In the lab, C6Al2Cl10N2S4 (P-1) at ambient pressure shows a volume of 22.63 Å³/atom (293 K, diffraction).
Q: What does r2SCAN+D3(BJ) give for C6Al2Cl10N2S4 (P-1, no. 2) (at p = 3 GPa)?
A: The volume is 18.8 A^3/atom.

Q: What does HSE06 give for ordered Hf0.2Ti0.8N (I4/mmm, no. 139) (+1.5% uniaxial strain parallel to [110])?
A: The volume is 9.9 A^3/atom.

Task: estimate the PBEsol result for Ga2CuAgTe3Se (P1, no. 1) (P1 ordering, 67% unlike pairs).
Answer: volume 26.8 A^3/atom

Q: What does r2SCAN+D3(BJ) give for Zr2NbTe3SSe2 (Cm, no. 8)?
A: The volume is 26.6 A^3/atom.

Task: estimate the r2SCAN result for CdSnSSe (P2/m, no. 10) (biaxial ε∥ = -2.4%, (001) plane).
Answer: volume 23.3 A^3/atom

Task: estimate the HSE06 result for AmI3 (americium(III) iodide) (P63/m, no. 176).
Answer: volume 37.8 A^3/atom

Task: estimate the PBEsol result for SnCdCu2Te4 (Pmm2, no. 25).
Answer: volume 29.4 A^3/atom

Q: What does r2SCAN give for MgGeP2 (I-42d) (+2% biaxial strain in the (001) plane)?
A: The volume is 22.2 A^3/atom.

Task: estimate the r2SCAN result for Sn4CoPd2 (C2/m, no. 12) (biaxial ε∥ = +3%, (001) plane).
Answer: volume 20.5 A^3/atom

Q: What does r2SCAN give for NbV4 (R-3m, no. 166)?
A: The volume is 14.3 A^3/atom.

Task: estimate the rev-vdW-DF2 result for Ga2InAu2 (P63/mmc, no. 194) (+2% uniaxial strain parallel to [0001]).
Answer: volume 20.9 A^3/atom

Q: What does PBEsol give for ZrNaK2OF5 (I4mm, no. 107)?
A: The volume is 15.9 A^3/atom.

Task: estimate the r2SCAN+D3(BJ) result for C3H3N7S3 (P-1, no. 2) (at p = 4.5 GPa).
Answer: volume 11.2 A^3/atom

In the lab, TiB2 (P6/mmm) shows a volume of 8.55 Å³/atom (diffraction).
Task: estimate the PBEsol result for hexagonal titanium diboride.
Answer: volume 8.4 A^3/atom

Q: What does MACE-MPA-0 (machine-learned potential) give for TaCs4Sb3N8 (P-4, no. 81)?
A: The volume is 21.5 A^3/atom.

Q: What does r2SCAN give for CdGePSb (C2, no. 5)?
A: The volume is 26.7 A^3/atom.